crystal, space group, system, method, remark, result, observed
tetragonal Al2SiS, I-42d, -, PET-MAD-S 1.6 (machine-learned potential), -, energy of formation -0.44 eV per atom, -
rhombohedral KSr4, R-3m, -, DFT-HSE06, -, density of states within about 0.2 eV of the Fermi level 0.983 states/eV per atom, -
tetragonal AgGaZn5, P4/mmm, -, DFT-HSE06, -, lowest optical phonon at the zone centre (negative if imaginary) 60.54 cm⁻¹, -
monoclinic ordered Na0.5Li1.5BeTe2, Cm, -, r2SCAN+rVV10, -, hole mass (harmonic mean over directions) 0.477 m_e, -
hexagonal TaC2, P6/mmm, -, DFT (LDA), -, density of states within about 0.2 eV of the Fermi level 0.457 states/eV per atom; mean Fermi velocity 7.725 10⁵ m/s, -
orthorhombic VW2NbSi4, Pmm2, -, MS1, -, density of states within about 0.2 eV of the Fermi level 0.511 states/eV per atom, -
tetragonal MgGeP2, P-4m2, -0.5% uniaxial strain along [100], PET-OMat-S (machine-learned potential), -, volume 22.5 Å³ per atom, -
CaZr2TeO8, Cmmm, +1.5% biaxial strain in the (001) plane, DFT-PBEsol, -, volume 13.0 Å³ per atom, -
tetragonal ordered Ba0.5Sr1.5Zn, P4mm, -, DFT-r2SCAN, -, energy of formation -0.14 eV per atom, -
monoclinic CsRbLi2ZrSe4, P2, -, DFT-PBEsol, doubtful, mean electron mass 1.15 electron masses, -
tetragonal MoPt2Al, P4/mmm, -, DFT-PBEsol, -, density of states within about 0.2 eV of the Fermi level 0.735 states/eV per atom; mean Fermi velocity 4.260 10⁵ m/s; shear modulus (Hill average) 101.7 GPa; Young's modulus (Hill average) 268.8 GPa; elastic constant C11 451.1 GPa; elastic constant C12 95.71 GPa, -
orthorhombic WO2Cl2, Cmcm, -, TPSS, -, theoretical smallest direct gap 2.622 eV, WO2Cl2 (Cc): band gap = 2.8 eV (UV-vis diffuse reflectance)
rhombohedral Li2MgC2O6, R-3m, -, DFT-r2SCAN, -, hole mass (harmonic mean over directions) 1.644 m_e, -
orthorhombic PbZn2Te3, Imm2, -, DFT-PBEsol, without LO-TO splitting, top optical phonon 180 cm⁻¹, -
monoclinic ordered AuBr1.5Cl0.5, Pm, at 8 GPa, r2SCAN+D3(BJ), -, density of states within about 0.2 eV of the Fermi level 0.473 states/eV per atom, -
MgSnS2, P63mc, -, rVV10, -, hole mass (harmonic mean over directions) 0.799 m_e; shear modulus (Hill average) 12.36 GPa; Young's modulus (Hill average) 33.62 GPa; elastic constant C11 60.83 GPa; elastic constant C12 36.50 GPa, -